DFT results

At the GW (G0W0 from r2SCAN) level, tetragonal GeP [P4<sub>2</sub>/m] shows a theoretical band gap of 0.8 eV. When GeP (C2/m) is measured, the band gap is 0.9 eV.

According to r²SCAN, rhombohedral B<sub>7</sub>O<sub>3</sub>N<sub>5</sub> [R3m] has a theoretical band gap of 3.7 eV.